Simulation summary

CdGa4Bi4S (R3m) by MACE-MPA-0 (machine-learned potential) -> shear modulus (Hill average) 16.27 GPa, Young's modulus (Hill average) 43.42 GPa, elastic constant C11 70.15 GPa, elastic constant C12 32.99 GPa, elastic constant C13 27.85 GPa, elastic constant C33 74.46 GPa
Ca4BiSeSI (I-4m2) by LDA -> volume 27.6 Å³ per atom
ordered Ga0.2In0.8N (I-4m2) by r2SCAN (remark: without LO-TO splitting) -> highest zone-center phonon frequency 620 cm⁻¹
LaNiAl4Ge2 (R-3m) by vdW-DF-C09 (remark: doubtful: it includes the strain energy of another functional's geometry) -> formation energy -0.52 eV per atom
K2NaLiSSe (Pmm2), -0.5% (100) biaxial strain by r2SCAN (remark: without LO-TO splitting) -> highest zone-center phonon frequency 305 cm⁻¹
PtAgC4N4 (Cmcm), fixed NiAgC4N4 cell by r2SCAN+D3(BJ) -> lowest optical phonon at the zone centre (negative if imaginary) -154.3 cm⁻¹
VPbO2 (R-3m), uniaxial [1-100] strain of +2% by LDA -> theoretical band gap 0.00 eV
stannite-type Cu2CdSnTe4, uniaxial [100] strain of +2.25% by LDA -> energy relative to the unstrained cell 1.577 meV/atom, uniaxial stress, positive in tension 0.856 GPa
Mg2Ge2P3As (C2) by PBEsol (remark: doubtful) -> mean electronic relative permittivity 10.29, long-wavelength refractive index (mean over directions) 3.208
Ga2Al3O8 (C2/m), -2% (010) biaxial strain by SevenNet-0 (machine-learned potential) -> lowest optical phonon at the zone centre (negative if imaginary) 142.1 cm⁻¹
In2GaAs3 (Cmc21) by HSEsol -> theoretical band gap 0.47 eV
VWAl (I4mm) by HSE06 -> theoretical band gap 0.00 eV
nickel disilicide (NiSi2) (Fm-3m), +1.2% (111) biaxial strain by MACE-MPA-0 (machine-learned potential) -> volume 13.6 Å³ per atom [observed: unstrained NiSi2 (Fm-3m): volume = 13.17 Å³/atom (diffraction)]
Sc2InAlN4 (Cmmm), -2% (100) biaxial strain by r2SCAN -> energy relative to the unstrained cell 14.15 meV/atom, mean in-plane stress, positive in tension -10.27 GPa
GaAlNP (P-4m2) by LDA -> volume 14.8 Å³ per atom
rocksalt yttrium mononitride, [001]–[110] shear strain: +1.2% by MACE-MPA-0 (machine-learned potential) (remark: without LO-TO splitting) -> highest zone-center phonon frequency 199 cm⁻¹